Computed values

Hf2CoNi3Si4 (010) (Cm, #8), 7.4 Å film
functional: r2SCAN
remark: doubtful: the cells may differ in a second way, such as a distortion that only some of them made, so their differences needn't come from the stated change
N(E_F): 0.612 states/eV per atom

hafnon (hafnium silicate)
functional: r2SCAN
mean atomic volume: 10.8 Å^3/atom
expt.: volume 10.73 Å³/atom (diffraction)

face-centered cubic palladium
functional: PBE
remark: doubtful
DOS near E_F (about ±0.4 eV): 1.671 states/eV per atom

WMo (010) (Cmmm, #65), 6.7 Å film
functional: PW91
remark: doubtful: it includes the strain energy of another functional's geometry
surface energy: 3.04 J/m²

GaAl3As3Sb (Cm), (010) surface, 8.1 Å film
functional: PBE0@PBE
CBM depth below vacuum: 3.62 eV

Ti2Sn (P63/mmc), In substituting for Sn, 16.7% In
functional: r2SCAN
remark: doubtful: the average over energy may be far from the value at the Fermi level itself, and can even change the other way
DOS near E_F (about ±0.4 eV): 0.758 states/eV per atom

Nb2CAs MAX phase, neutral V_As center, 32-atom cell
functional: PBEsol
DOS near E_F (about ±0.4 eV): 0.392 states/eV per atom

WSeTe, freestanding sheet
functional: r2SCAN
remark: doubtful
CBM depth below vacuum: 4.08 eV